Computed values

| Crystal | Space group | System | Theory | Remark | Top optical phonon [cm⁻¹] | experiment |
|---|---|---|---|---|---|---|
| beta-TaNO | P21/c | - | CHGNet 0.3.0 (machine-learned potential) | without LO-TO splitting | 690 | highest zone-centre phonon 835 cm⁻¹ (powder, Raman at ambient conditions) |
| Hg2ZnTe3 | Imm2 | +1.5% biaxial strain in the (010) plane, other dimensions held | LDA | without LO-TO splitting | 173 | - |
| SiGe | P63mc | biaxially strained by -4.5% in the (11-20) plane | GFN1-xTB (tight binding) | without LO-TO splitting | 460 | Si0.5Ge0.5 (diamond-type random alloy, Fd-3m): highest zone-centre phonon 490 cm⁻¹ (film, 300 K, Raman scattering) |
| GeSi7 | P-4m2 | - | PET-MAD-S 1.6 (machine-learned potential) | without LO-TO splitting | 502 | - |
| AgLiSO4 | P63 | on the lattice of KLiSO4 | GGA-PBE | without LO-TO splitting | 1131 | - |
| CuAu-ordered GaInP2 | P-4m2 | at 1.5 GPa | MACE-MPA-0 (machine-learned potential) | without LO-TO splitting | 333 | GaInP2 (alloy, F-43m) at ambient pressure: highest zone-centre phonon 372 cm⁻¹ (infrared transmission) |
| ZnCdMgTe3 | P3m1 | - | GGA-PBE | without LO-TO splitting | 256 | - |
| SiNbN2 | I41/amd | - | PET-OMAD-S (machine-learned potential) | without LO-TO splitting | 695 | - |
| BiPCr2O6 | R3 | - | PET-OMat-S (machine-learned potential) | not the ground state; without LO-TO splitting | 796 | - |
| CsPbClBr2 | P4/mmm | - | GGA-PBE | without LO-TO splitting | 104 | - |
| Bi2YLuO6 | P3m1 | - | SevenNet-l3i5 (machine-learned potential) | without LO-TO splitting | 492 | - |
| KCdSb | P4/nmm | +0.75% uniaxial strain along [110] | r²SCAN | without LO-TO splitting | 144 | - |